Computed values

Formula	Symmetry	System	Theory	Result	measured
ScPd2Ag	P4/mmm, tetragonal	on the lattice of ScPd2Cu	GGA-PBEsol	density of states within about 0.2 eV of the Fermi level 0.225 states/eV per atom; mean Fermi velocity 3.108 10⁵ m/s; Drude plasma energy (mean over directions) 2.594 eV; Drude plasma energy (in the basal plane) 2.687 eV; Drude plasma energy (along c) 2.397 eV; resistivity times mean free path, ρλ (mean over directions) 46.48 10⁻¹⁶ Ω m²	-
CaP2O6	C2/m, monoclinic	-	HSE06 hybrid DFT	volume 13.4 Å³/atom	CaP2O6 (Cc): volume = 13.07 Å³/atom (296 K, diffraction)